First-principles data

## monoclinic CdSbO₂Br (P2₁/m)
HSE06 results
calculated direct band gap: 3.35 eV

## MgPdSn (P-62m)
r2SCAN results
formation enthalpy: -0.52 eV atom⁻¹

## monoclinic ordered K₀.₅Na₀.₅VO₃ (C2/c)
r2SCAN results
V/N: 14.8 Å³ per atom
measured: volume 15.07 Å³/atom (296 K, diffraction)

## α-silicon nitride (P31c)
at 0 K, r2SCAN results
largest clamped electro-optic coefficient: 0.14 pm/V
maximum clamped electro-optic figure of merit n³r: 1.1 pm/V
maximum clamped n³r/ε (ε along the applied field): 0.14 pm/V

## InSn2IBr4 (I4/mcm)
HSE06 results
calculated band gap E_g: 2.20 eV

## monoclinic La₂BN₄ (C2/m)
r2SCAN results
calculated band gap E_g: 0.00 eV

## orthorhombic Y₄Pt₃Si (Pmc2₁)
r2SCAN, from the Fermi surface results
average Drude plasma frequency: 2.16 eV

## trigonal ScAlMoO₆ (P312)
r2SCAN+U results
V/N: 10.7 Å³ per atom